Computed values

formula	space group	system	functional	remark	result	observed
tetragonal CdCoS2	P-4m2	-	r²SCAN+rVV10	not the ground state	density 4.865 g/cm³; mean distance to the nearest neighbour 2.494 Å; lattice constant a 4.346 Å; lattice constant c 4.255 Å; mean distance from the Cd site to its 4 nearest neighbours 2.494 Å	-
orthorhombic SbO2At	Cmcm	-	r²SCAN+D3(BJ)	without LO-TO splitting	highest zone-center phonon 716 cm⁻¹	-
rhombohedral TiSi3C4	R3m	-	PET-OMAD-S (machine-learned potential)	-	bulk modulus 195 GPa	-
rhombohedral ordered Sn0.4Si0.2Ge0.4	R3m	-	DFT-PBEsol	without LO-TO splitting	highest zone-center phonon 356 cm⁻¹	-
orthorhombic Ti3TaSi2	Cmmm	-	SevenNet-l3i5 (machine-learned potential)	-	bulk modulus 140 GPa	-
L12 TiCo3	-	+1.5% biaxial strain parallel to (001), zero out-of-plane strain	MACE-MPA-0 (machine-learned potential)	-	energy relative to the unstrained cell 6.151 meV/atom; mean in-plane stress, positive in tension 5.495 GPa	-
tetragonal Cr2Mn3Al	P4/mmm	under an applied pressure of 5 GPa	PET-OMat-S (machine-learned potential)	without LO-TO splitting	highest zone-center phonon 392 cm⁻¹	-
cubic BaSrSn	F-43m	-	DFT (LDA)	-	Poisson's ratio (Hill average) 0.305; longitudinal speed of sound in a polycrystal 3.089 km/s; transverse speed of sound in a polycrystal 1.637 km/s; elastic Debye temperature 155.5 K	-
BaHSBr	P63mc	-	DFT (r2SCAN)	-	density 3.470 g/cm³; mean distance to the nearest neighbour 2.265 Å; lattice constant a 5.232 Å; lattice constant c 10.11 Å; mean distance from the Br site to its 13 nearest neighbours 3.624 Å	-
K2NiF4-type dicalcium silicate	I4/mmm	ε_biax = +1% in the (100) plane	PET-OMat-S (machine-learned potential)	-	volume 11.0 Å³ per atom	unstrained Ca2SiO4 (P21/c): volume = 12.36 Å³/atom (diffraction)
tetragonal SrGeP2	I-42d	-	SCAN0	-	theoretical smallest direct gap 2.797 eV	-
WC-type ruthenium monoboride	-	-	DFT (r2SCAN)	-	volume 10.1 Å³ per atom	-